Computed values

Crystal; Symmetry; Theory; E_f [eV per atom]; experiment
LiHgBi; No. 216; r2SCAN; -0.3; -
RbLaO2; No. 166; r2SCAN; -2.8; -
Ba4Sb5Br2; I4/mmm; optB86b-vdW; -1.2; -
Ir2ZnAl; P4/mmm; r2SCAN; -0.7; -
LiAs3O4Cl2; No. 7; r2SCAN+rVV10; -1.4; -
AgGaGeSe4; I-4; r2SCAN; -0.5; -
CaCl2F12; No. 125; r2SCAN; -1.2; -
Li2SbO(BO3); No. 9; r2SCAN; -2.1; -
MgRhB4; No. 65; r2SCAN; -0.3; -
LaThP2; No. 166; PBEsol; -1.6; -
tetragonal copper manganese arsenide; No. 129; PBE; 0.0; -
TlBiO2; No. 3; HSE06; -0.9; -
ScC (scandium monocarbide); No. 63; r2SCAN; -0.2; -
Rb2PtS; No. 63; HSE06; -0.8; -
RbTlO(CO3); No. 174; r2SCAN; -1.4; -
YSBr; No. 59; r2SCAN+rVV10; -2.3; -
rhombohedral lanthanum manganite; -; r2SCAN; -3.0; LaMnO3 (Pnma): formation enthalpy = -1425 kJ/mol (298.15 K, experimental standard enthalpy)
TaRu3C; Pm-3m; r2SCAN; -0.1; -
Pt8Si; Cmmm; PBEsol; -0.2; -
CHF; No. 38; r2SCAN+D4; -0.9; -
ScHg4H3; P3m1; r2SCAN+rVV10; -0.2; -
WO2Br2 (tungsten dioxydibromide); No. 42; optB86b-vdW; -1.5; WO2Br2 (phase not stated): formation enthalpy = -170.3 kcal/mol (298 K)
Na7Co3Al4O14; No. 12; r2SCAN+rVV10; -2.3; -
ZrNI; R-3m; r2SCAN+D4; -1.7; -